## CsHoTe2 (space group #166)
r²SCAN+rVV10 results
volume: 38.3 Å³ per atom

## TaMoSe4 (space group #187)
optB86b-vdW results
volume: 21.2 Å³ per atom

## Ca2BiO4 (space group #55)
r2SCAN results
volume: 14.3 Å³ per atom

## As8S3 (space group #166)
r²SCAN+D4 results
volume: 22.2 Å³ per atom

## SrZnO2 (space group Pmc21)
HSE06 results
volume: 14.7 Å³ per atom
observed: SrZnO2 (Pnma): volume 13.90 Å³/atom (diffraction)

## K6PbSe4 (space group #186)
r²SCAN+rVV10 results
volume: 35.0 Å³ per atom

## ScAl(BO3)2 (space group #148)
r2SCAN results
volume: 8.9 Å³ per atom

## AgSe2 (space group #58)
r2SCAN results
volume: 23.5 Å³ per atom

## ZrInSn (space group #63)
r2SCAN results
volume: 22.7 Å³ per atom

## Hf2TaB6 (space group #191)
r2SCAN results
volume: 9.6 Å³ per atom

## kesterite-type Cu2ZnSiTe4
r²SCAN+rVV10 results
volume: 26.2 Å³ per atom

## ScIn2 (space group #65)
r2SCAN results
volume: 22.6 Å³ per atom

## Ca2(CN2)F2 (space group P-3m1)
r²SCAN+rVV10 results
volume: 13.9 Å³ per atom

## thortveitite (Sc2Si2O7) (space group #12)
PBE0 results
volume: 11.5 Å³ per atom
observed: volume 11.47 Å³/atom (diffraction)

## K2ZnGe2O6 (space group #20)
r2SCAN results
volume: 15.4 Å³ per atom

## YZr3N4 (space group #221)
r2SCAN results
volume: 12.6 Å³ per atom

## YScS3 (space group #62)
r2SCAN results
volume: 21.3 Å³ per atom

## CsLaHgTe3 (space group #63)
r²SCAN+rVV10 results
volume: 38.9 Å³ per atom

## Cu8GeS6 (space group #33)
r2SCAN results
volume: 16.2 Å³ per atom
observed: Cu8GeS6 (Pmn21): volume 16.15 Å³/atom (293 K, diffraction)

## GeAsTe2 (space group #123)
r²SCAN+rVV10 results
volume: 25.6 Å³ per atom

## MgTiV(PO4)3 (space group #161)
r²SCAN+U results
volume: 12.0 Å³ per atom

## CuAl (space group #221)
r2SCAN results
volume: 12.9 Å³ per atom
observed: CuAl (C2/m): volume 14.03 Å³/atom (diffraction)

## Pt3ZnB (space group #63)
r2SCAN results
volume: 13.8 Å³ per atom

## K2Zn3Se4 (space group Ibam)
r2SCAN results
volume: 25.8 Å³ per atom

## Mn2VO5 (space group Pnma)
r2SCAN results
volume: 12.1 Å³ per atom

## hexagonal BaTiS3 (space group P63/mmc)
r²SCAN+rVV10 results
volume: 22.8 Å³ per atom
observed: volume 22.92 Å³/atom (diffraction)

## KNb4O5F (space group #123)
r2SCAN results
volume: 13.2 Å³ per atom
observed: volume 13.15 Å³/atom (diffraction)

## trirutile CuTa2O6
r²SCAN+U results
volume: 11.4 Å³ per atom

## AgPtO2 (space group #10)
HSE06 results
volume: 13.6 Å³ per atom

## HfMoN (space group #129)
r2SCAN results
volume: 13.1 Å³ per atom

## FeNbO4 (space group #12)
r²SCAN+U results
volume: 12.8 Å³ per atom
observed: volume 12.11 Å³/atom (diffraction)

## Mn5Co6Al (space group Cmmm)
r2SCAN results
volume: 11.4 Å³ per atom